Computed values

crystal & symmetry & system & expt. & functional & remark & result \\
\hline
beta-carborundum & - & (111) plane strained biaxially by +2%, remaining dimensions unchanged & unstrained SiC (3C (zinc blende), F-43m): highest zone-centre phonon 797.5 cm⁻¹ (292 K, FTIR reflectance) & PBE & without LO-TO splitting & ω_max(Γ) 761 cm-1 \\
tetragonal LaNiAl3 & I4mm & - & - & PBE & - & average DOS within approximately ±0.2 eV of the Fermi level 0.553 states/eV per atom; Hill shear modulus 46.94 GPa; Young's modulus E in the Hill approximation 119.0 GPa; elastic constant C11 151.2 GPa; elastic constant C12 36.55 GPa; elastic constant C13 65.32 GPa \\
rhombohedral Zn3Al2S6 & R3 & - & - & PBE & - & average electron effective mass 0.23 m0 \\
orthorhombic ordered PbZr0.5Ti0.5O3 & Amm2 & - & - & PBE & doubtful & average electron effective mass 0.81 m0 \\